{"formula": "Mn2OS", "sg": "R-3m", "case": "no spin", "xc": "PBEsol", "DOS near EF (about ±0.4 eV) [states/eV per atom]": 1.177, "energy referenced to the solution from a ferromagnetic initial guess [meV per Mn atom]": 548.6}
{"formula": "TaWMo2S8", "sg": "No. 25", "case": "[100] axis strained uniaxially by +2.4%", "xc": "PBE+D3(BJ)", "DOS near EF (about ±0.4 eV) [states/eV per atom]": 0.216, "strain energy [meV atom⁻¹]": 6.258, "uniaxial stress (tension positive) [GPa]": 4.712}
{"formula": "Sr3Fe2O5Br2", "sg": "I4/mmm", "case": "+0.5% biaxial strain in the (001) plane", "xc": "PBE+D3(BJ)", "remark": "not the ground state", "DOS near EF (about ±0.4 eV) [states/eV per atom]": 0.329, "spin polarization around the Fermi energy [%]": -24.70, "max. atomic spin moment ms [μ_B]": 3.024, "strain energy [meV atom⁻¹]": 0.443, "mean in-plane normal stress in the tension-positive convention [GPa]": 0.853, "lab value": "unstrained Sr3Fe2O5Br2 (I4/mmm): ordered moment = 4.08 μB (for Fe, 4 K, neutron powder diffraction)"}
{"formula": "MoFe", "sg": "No. 65", "xc": "PBEsol", "DOS near EF (about ±0.4 eV) [states/eV per atom]": 0.853, "max. atomic spin moment ms [μ_B]": 2.033}
{"formula": "PdPt3Ni4Si8", "sg": "Pm", "case": "at 5 GPa", "xc": "PBEsol", "DOS near EF (about ±0.4 eV) [states/eV per atom]": 0.274}
{"formula": "Te", "sg": "No. 123", "xc": "PBE", "DOS near EF (about ±0.4 eV) [states/eV per atom]": 0.610}
{"formula": "monoclinic Nb6C5", "sg": "No. 12", "xc": "optB88-vdW", "DOS near EF (about ±0.4 eV) [states/eV per atom]": 0.340}
{"formula": "WTaS2Se2", "sg": "No. 6", "xc": "r2SCAN+D3(BJ)", "DOS near EF (about ±0.4 eV) [states/eV per atom]": 0.376}
{"formula": "Mo2Pt4NiSi5", "sg": "No. 6", "case": "[001] axis strained uniaxially by +1%", "xc": "r2SCAN", "DOS near EF (about ±0.4 eV) [states/eV per atom]": 0.427, "strain energy [meV atom⁻¹]": 0.849, "uniaxial stress (tension positive) [GPa]": 1.916}
{"formula": "LiMg14Zr", "sg": "No. 38", "xc": "revPBE", "DOS near EF (about ±0.4 eV) [states/eV per atom]": 0.490}
{"formula": "Hf3Ni2Si3", "sg": "No. 63", "case": "+1.5% biaxial (001) strain at constant perpendicular cell length", "xc": "PBE+SOC", "DOS near EF (about ±0.4 eV) [states/eV per atom]": 0.483}
{"formula": "ZrWMo4N6", "sg": "No. 156", "case": "[1-100] axis strained uniaxially by -3%", "xc": "r2SCAN", "DOS near EF (about ±0.4 eV) [states/eV per atom]": 0.410, "strain energy [meV atom⁻¹]": 14.31, "uniaxial stress (tension positive) [GPa]": -14.69}
{"formula": "InB5P6", "sg": "No. 189", "xc": "GFN1-xTB (tight binding)", "DOS near EF (about ±0.4 eV) [states/eV per atom]": 0.078}
{"formula": "CoPt2Ni", "sg": "No. 65", "case": "-0.75% equibiaxial strain in (100)", "xc": "PBEsol", "remark": "not the ground state", "DOS near EF (about ±0.4 eV) [states/eV per atom]": 1.541, "max. atomic spin moment ms [μ_B]": 1.798, "strain energy [meV atom⁻¹]": 2.021, "mean in-plane normal stress in the tension-positive convention [GPa]": -3.281}
{"formula": "PdNiAg2", "sg": "Pmmm", "case": "spins ferromagnetic", "xc": "PBEsol", "remark": "doubtful", "DOS near EF (about ±0.4 eV) [states/eV per atom]": 0.964, "spin polarization around the Fermi energy [%]": -41.41}
{"formula": "NaMnVF6", "sg": "P42nm", "case": "+1% biaxial strain in the (001) plane, other dimensions held", "xc": "LDA", "DOS near EF (about ±0.4 eV) [states/eV per atom]": 0.459, "spin polarization around the Fermi energy [%]": 100, "max. atomic spin moment ms [μ_B]": 4.121}